First-principles data

Task: estimate the r2SCAN meta-GGA result for La2Cu4AlSn3 in P-4m2.
Answer: colour CIELAB (L*) 77, colour CIELAB (a*) -2, colour CIELAB (b*) 4 and colour CIELAB (C*) 4

Task: estimate the r2SCAN+rVV10 result for PdTeCl2 in P-1.
Answer: mean Bader basin volume (Pd) 18.0 Å³, mean Bader basin volume (Te) 24.4 Å³ and mean Bader basin volume (Cl) 27.3 Å³

Task: estimate the r2SCAN+rVV10 result for monoclinic AgKPS₃ in C2/m, monoclinic.
Answer: distance to the next valence band 0.45 eV

Task: estimate the r2SCAN meta-GGA result for the 155Gd Mössbauer resonance in hexagonal GdFr₂F₆ in P-62m, hexagonal.
Answer: isomer shift against a source in SmPd3 (Gd) 0.63 mm/s, quadrupole coupling (Gd) -0.44 mm/s, field gradient Vzz (Gd) -1.01 ×10²¹ V/m² and field gradient's asymmetry (Gd) 0.00

Q: What does r2SCAN shifted to the HSE06 gap give for K3YSc2S6 in C2/m?
A: The refractive index at 589 nm (perpendicular to the ab plane) is 2.22, the refractive index at 589 nm (along b) is 2.38 and the refractive index at 589 nm (along a) is 2.38.

In the lab, KSmGeSe4 (P21) shows a band gap of 2.2 eV.
Q: What does GW (G0W0 from r2SCAN) give for KSmGeSe4 in P21 (remark: 4f levels left out)?
A: The computed least direct gap is 3.20 eV, the quasiparticle weight at valence top is 0.78 and the quasiparticle weight at conduction bottom is 0.80.

Task: estimate the r2SCAN meta-GGA result for rhombohedral MoNbZr₂C₄ in R3m, rhombohedral.
Answer: resistivity times mean free path along worst axis 21.4 ×10⁻¹⁶ Ω m²

Q: What does r2SCAN meta-GGA give for Ba2SrWO6 in P21/c?
A: The mean Bader basin volume (Ba) is 23.8 Å³, the mean Bader basin volume (Sr) is 15.5 Å³, the mean Bader basin volume (W) is 8.5 Å³ and the mean Bader basin volume (O) is 14.5 Å³.

Q: What does r2SCAN+rVV10 give for monoclinic YTlSiS₄ in P2₁/m, monoclinic?
A: The mean electron mass is 0.92 electron masses.

Q: What does r2SCAN+rVV10 give for orthorhombic C₅H₉N₂O₈Tm in C222₁, orthorhombic?
A: The field gradient Vzz (N) is -4.97 ×10²¹ V/m², the field gradient's asymmetry (N) is 0.49, the quadrupole coupling size (N) is 2.46 MHz and the highest NQR line (N) is 2.15 MHz.

Task: estimate the r2SCAN meta-GGA result for tetragonal AuRuNb₂ in P4/mmm, tetragonal.
Answer: field gradient Vzz (Nb) 1.76 ×10²¹ V/m², field gradient's asymmetry (Nb) 0.00, quadrupole coupling size (Nb) 13.6 MHz, highest NQR line (Nb) 2.27 MHz, field gradient Vzz (Ru) 7.55 ×10²¹ V/m² and field gradient's asymmetry (Ru) 0.00

Task: estimate the r2SCAN meta-GGA result for ScPtGaSi in C2/m.
Answer: states at Fermi level with spin-orbit coupling 0.28 per eV per atom

Q: What does r2SCAN meta-GGA give for Ta4FeNi in I422?
A: The field gradient Vzz (Ta) is 12.1 ×10²¹ V/m², the field gradient's asymmetry (Ta) is 0.33, the quadrupole coupling size (Ta) is 927 MHz, the highest NQR line (Ta) is 197 MHz, the field gradient Vzz (Fe) is -0.29 ×10²¹ V/m² and the field gradient's asymmetry (Fe) is 0.00.

Q: What does r2SCAN meta-GGA give for tetragonal Ir₂CeP₂ in P4/nmm, tetragonal?
A: The electrons per atom (filled shells, Ce 5d) is 2.5, the band centre from the Fermi level (filled shells, Ce 5d) is -3.46 eV, the electrons per atom (filled shells, Ce 4f) is 1.1, the band centre from the Fermi level (filled shells, Ce 4f) is -0.74 eV, the electrons per atom (filled shells, Ir 5d) is 7.8 and the band centre from the Fermi level (filled shells, Ir 5d) is -3.91 eV.

Task: estimate the r2SCAN meta-GGA result for CaYAu4 in Amm2.
Answer: interband ε2 (0.5 eV) 53, interband ε2 (0.75 eV) 30, interband ε2 (1 eV) 21, interband ε2 (1.25 eV) 28, interband ε2 (1.5 eV) 19 and interband ε2 (2 eV) 17

Q: What does r2SCAN meta-GGA give for tetragonal ZnAuBaGe₂ in I-4m2, tetragonal?
A: The nearest neighbours (Ge–Ge) is 2.62 Å, the nearest neighbours (Au–Ge) is 2.66 Å, the nearest neighbours (Zn–Ge) is 2.66 Å and the nearest neighbours (Ba–Ge) is 3.46 Å.

Q: What does r2SCAN meta-GGA give for YSc4Mg15 in P4/mmm?
A: The states at the Fermi level is 0.86 per eV per atom.

Task: estimate the r2SCAN meta-GGA result for tetragonal Sn₂AuPdLa in I-4m2, tetragonal.
Answer: resistivity times mean free path along worst axis 17.7 ×10⁻¹⁶ Ω m²

Q: What does HSE06 hybrid DFT give for monoclinic Ag₂Te₂Se in C2/m, monoclinic?
A: The computed band gap is 0.00 eV.

Q: What does r2SCAN meta-GGA give for orthorhombic ZnRh₄Mn₃ in Pmmm, orthorhombic?
A: The elastic constant (C11) is 265 GPa, the elastic constant (C12) is 150 GPa, the elastic constant (C13) is 143 GPa, the elastic constant (C22) is 306 GPa, the elastic constant (C23) is 93.8 GPa and the elastic constant (C33) is 299 GPa.

Task: estimate the r2SCAN+rVV10 result for Ta3SiTe6 in Pnma (remark: metallic, and in good metals electrons carry most of the heat).
Answer: bulk over shear modulus 1.52, longitudinal sound speed 3.00 km/s, transverse sound speed 1.77 km/s, mean sound speed 1.96 km/s, Debye temperature 197 K and minimum lattice thermal conductivity 0.41 W/(m K)

Task: estimate the r2SCAN+rVV10 result for SrZnBi2 in Pnma.
Answer: states at Fermi level with spin-orbit coupling 0.13 per eV per atom

Q: What does r2SCAN meta-GGA give for orthorhombic Pt₂FeMn in Cmmm, orthorhombic?
A: The plasma frequency is 3.98 eV, the rms Fermi velocity is 4.14 ×10⁵ m/s, the resistivity times mean free path is 14.2 ×10⁻¹⁶ Ω m², the lowest plasma frequency is 3.04 eV, the highest plasma frequency is 4.85 eV and the resistivity times mean free path along best axis is 9.52 ×10⁻¹⁶ Ω m².

Q: What does r2SCAN+U+rVV10 give for monoclinic TiIn₃Hg₂Cl₆ in C2/m, monoclinic?
A: The site moments (Ti) is 0.85 μB.

Task: estimate the r2SCAN meta-GGA result for orthorhombic TcCsO₄ in Pnma, orthorhombic.
Answer: elastic constant (C44) 6.7 GPa, elastic constant (C55) 9.0 GPa and elastic constant (C66) 6.5 GPa

Q: What does r2SCAN meta-GGA give for vaterite-type GdBO₃ in C2/c, monoclinic?
A: The energy above hull is 0.0 meV/atom, the cohesive energy is 7.06 eV/atom and the density is 6.34 g/cm³.

Task: estimate the r2SCAN+rVV10 shifted to the HSE06 gap result for tetragonal K₂SeCl₄ in I4/mmm, tetragonal.
Answer: refractive index at long wavelengths 1.87, electronic permittivity 3.50, refractive index at 589 nm 1.94, birefringence at long wavelengths 0.420, birefringence at 589 nm 0.489 and Abbe number 18

Q: What does r2SCAN meta-GGA give for orthorhombic Al₄PdY in Cmcm, orthorhombic?
A: The energy of formation is -0.64 eV per atom.

Task: estimate the r2SCAN meta-GGA result for orthorhombic PtNi₄Y in Cmmm, orthorhombic.
Answer: bulk modulus 174 GPa

Q: What does r2SCAN meta-GGA give for tetragonal Sn₅La₈As in I-4, tetragonal?
A: The nearest neighbours (La–As) is 3.13 Å and the nearest neighbours (La–Sn) is 3.23 Å.

Q: What does HSE06 hybrid DFT give for CmAtO5 in C2/c?
A: The computed band gap is 0.73 eV.

Q: What does r2SCAN meta-GGA give for orthorhombic GaMnCr₂ in Imm2, orthorhombic?
A: The mean Bader charge (Cr) is 0.28 e, the mean Bader charge (Mn) is 0.02 e and the mean Bader charge (Ga) is -0.58 e.